Benchmark for CoP4O11 (P21/c)

Volume: lab: 12.88 Å³/atom (diffraction) | calculated: r2SCAN+U 13.12 Å³/atom